Simulation summary

Calculations on NiO (P4₂/mmc, no. 131) (+2% uniaxial strain along [100]) with GGA-PBE yield a volume per atom of 10.1 Å³/atom. Experimentally, unstrained NiO (Fm-3m) has a volume of 9.08 Å³/atom (diffraction). Calculations on Ru₂Pb₃S₇ (C2/m, no. 12) (at 1 GPa) with PET-MAD-S 1.6 (machine-learned potential) yield a volume per atom of 21.9 Å³/atom. Calculations on MgZn2O3 (P3m1) (+0.75% biaxial strain in the (0001) plane) with rigid-ion Morse (force field) yield a volume per atom of 11.9 Å³/atom. With PET-OMat-S (machine-learned potential), we obtain for VTiSi₄ (Amm2, no. 38) a volume per atom of 13.7 Å³/atom. With PET-OMat-S (machine-learned potential), we obtain for Ir₃Te₅Se (Cm, no. 8) a volume per atom of 23.9 Å³/atom. With rev-vdW-DF2, we obtain for α-SnS (Pnma, no. 62) a volume per atom of 24.8 Å³/atom. Experiment gives SnS (Pnma) a volume of 24.31 Å³/atom (diffraction). With GGA-PBEsol, we obtain for ZrWMo2N4 (P2/m) (-2% biaxial strain in the (010) plane) a volume per atom of 10.1 Å³/atom. Calculations on Al₃AsS₃ (R3m, no. 160) with PET-OMat-S (machine-learned potential) yield a volume per atom of 21.2 Å³/atom. Calculations on VMnSi₂ (P2₁, no. 4) (-1.2% uniaxial strain along [010]) with MACE-MPA-0 (machine-learned potential) yield a volume per atom of 12.4 Å³/atom. With rev-vdW-DF2, we obtain for Ga₂TeSe (P6₃mc, no. 186) a volume per atom of 27.9 Å³/atom. Calculations on Pb₂SSe (P3m1, no. 156) with SevenNet-0 (machine-learned potential) yield a volume per atom of 29.0 Å³/atom. Calculations on Lu₂YLaO₆ (P3̄m1, no. 164) with DFT-LDA yield a volume per atom of 14.8 Å³/atom.